Computed values

According to DFT-PBE, CaRh₂O₄ [Fd3̄m] ([111] axis strained uniaxially by +1.5%) has an energy relative to the unstrained cell of 1.352 meV/atom and a uniaxial stress, positive in tension of 2.317 GPa.

According to PET-OMAD-S (machine-learned potential), Cd₂SeTe [R3m] ((0001) biaxial strain, ε∥ = +2%, ε⊥ = 0) (remark: without LO-TO splitting) has a highest zone-center phonon frequency of 164 cm⁻¹.

At the RPBE level, Hf2ZrWSi4 [Pmm2] (remark: doubtful: it includes the strain energy of another functional's geometry) shows a formation energy of -0.3 eV per atom.

At the DFT-PBE level, a sheet of Nb2S3Se (remark: doubtful) shows a work function of 6.0 eV.

According to PBE+U, FeAl₃O₆ [Pc] has a formation energy of -3.0 eV per atom.

According to DFT-PBEsol, SnMoO5 [Amm2] (remark: doubtful) has a density of states within about 0.2 eV of the Fermi level of 0.124 states/eV per atom.

At the LAK level, bcc gold shows a density of states within about 0.2 eV of the Fermi level of 0.270 states/eV per atom, a mean Fermi velocity of 14.90 10⁵ m/s, an elastic constant C11 of 94.58 GPa, an elastic constant C12 of 100.9 GPa and an elastic constant C44 of 33.43 GPa.

At the PET-OMat-S (machine-learned potential) level, Sr3ZnFe2O6 [P4/mmm] shows a bulk modulus of 92 GPa.

At the GFN1-xTB (tight binding) level, alpha-germanium shows a density of states within about 0.2 eV of the Fermi level of 0.022 states/eV per atom, a shear modulus (Hill average) of 32.76 GPa, a Young's modulus (Hill average) of 84.93 GPa, an energy relative to the Pm-3m structure of -362.7 meV/atom, a Poisson's ratio (Hill average) of 0.296 and a Vickers hardness (empirical estimate) of 4.947 GPa. When Ge (Fd-3m) is measured, the shear modulus is 54.6 GPa, the Young's modulus is 130 GPa, the Poisson's ratio is 0.28 and the microindentation hardness is 7.644 GPa.

According to DFT-r2SCAN, Sr₃HfTiO₇ [I4mm] ((001) biaxial strain, ε∥ = +2.4%, ε⊥ = 0) has a mean distance to the nearest neighbour of 2.158 Å, a shortest distance from Sr to its first shell of neighbours of 2.467 Å and a longest distance from Sr to its first shell of neighbours of 2.945 Å.

According to SevenNet-l3i5 (machine-learned potential), Zr₅AlSiC₃ [R3m] has a shear modulus (Hill average) of 82.06 GPa, a Young's modulus (Hill average) of 207.0 GPa, an elastic constant C11 of 257.4 GPa, an elastic constant C12 of 91.88 GPa, an elastic constant C13 of 96.73 GPa and an elastic constant C33 of 217.2 GPa.

According to DFT-PBE, La₂YAl₃O₉ [P4/mmm] ((001)-plane biaxial strain: -0.75%) (remark: doubtful) has a hole mass (harmonic mean over directions) of 0.970 m_e.

At the DFT-r2SCAN level, WMoO₅ [Amm2] ((001)-plane biaxial strain: +3.6%) shows a theoretical band gap of 0.0 eV.

According to DFT-r2SCAN, alpha-B [R-3m] (+3.6% shear strain between [1-100] and [0001]) (remark: doubtful) has a mean electron effective mass of 0.66 electron masses. In the lab, unstrained B (β-rhombohedral, R-3m) shows an electron mass of 4.5 m_e.

According to DFT-HSE06, KLaTiO4 [P4/nmm] (+1.6% biaxial strain in the (001) plane, other dimensions held) has a theoretical smallest direct gap of 4.154 eV. As measured, unstrained KLaTiO4 (P4/nmm) has a band gap of 4.09 eV (powder).

According to DFT-PBEsol, GeZnSi₂O₆ [R3] has a volume of 12 Å³ per atom.

According to DFT-r2SCAN, NbAg [Pmma] has a formation energy of 0.3 eV per atom.

At the SCC-DFTB (tight binding) level, silver (Ag) [R3̄m] shows a volume of 19 Å³ per atom. In experiments on Ag (Fm-3m), the volume is 16.87 Å³/atom (diffraction).

At the DFT-PBE level, a 2D sheet of titanium dioxide (TiO₂) shows a theoretical smallest direct gap of 2.860 eV.

At the DFT-PBEsol level, a 2D sheet of cupric oxide (CuO) shows a lattice constant a of 3.813 Å, a mean distance to the nearest neighbour of 1.924 Å and a height between the outermost atoms of 0.514 Å.

According to PET-OMAD-S (machine-learned potential), a sheet of HfO2 (remark: without LO-TO splitting) has a highest zone-center phonon frequency of 548 cm⁻¹.

According to TPSS, Pb₂Cd₂SnSe₅ [R3m] has a theoretical band gap of 0.3 eV.

At the DFT (LDA) level, MgSnO2 [P4mm] shows a theoretical smallest direct gap of 1.884 eV.

At the DFT-PBEsol level, MnZnAl4Te8 [C2] (+0.5% biaxial strain in the (001) plane) shows a longest distance from Mn to its first shell of neighbours of 2.677 Å and a strain normal to the (001) plane of -0.446 %.

According to HSE06@PBE, In6AlGaS8 [Amm2] (-1.2% biaxial strain in the (010) plane) has a theoretical band gap of 1.2 eV.

According to DFT-PBEsol, Mg4Se3Te [P3m1] (+0.8% uniaxial strain along [1-100]) has a static dielectric constant of 8.

According to DFT (LDA), scandium aluminate (ScAlO₃) [R32] has a mean electron effective mass of 1.78 electron masses.

At the DFT-PBEsol level, Mg2TiSiO6 [Cm] (on the lattice of Mg2SiGeO6) (remark: doubtful) shows a hole mass (harmonic mean over directions) of 3.774 m_e.

According to PET-OMat-S (machine-learned potential), HfSiC2 [P3m1] has a shear modulus (Hill average) of 46.37 GPa, a Young's modulus (Hill average) of 127.1 GPa, an elastic constant C11 of 286.2 GPa, an elastic constant C12 of 96.62 GPa, an elastic constant C13 of 94.34 GPa and an elastic constant C33 of 333.9 GPa.

At the DFT-PBE level, IrNi₂ [I4/mcm] shows a density of states within about 0.4 eV of the Fermi level of 1.646 states/eV per atom, a spin polarisation near the Fermi level of -17.91 % and a largest spin moment on one atom of 0.369 μB.

At the GLLB-SC level, a 2D sheet of Zr₂S₃Se (in-plane εxx = εyy = -0.8%) (remark: doubtful) shows a mean electron effective mass of 1.44 electron masses.

At the HSE06@PBE level, InGa₂P₃ [P3m1] ((0001) biaxial strain, ε∥ = +1.5%, ε⊥ = 0) shows a theoretical smallest direct gap of 1.642 eV.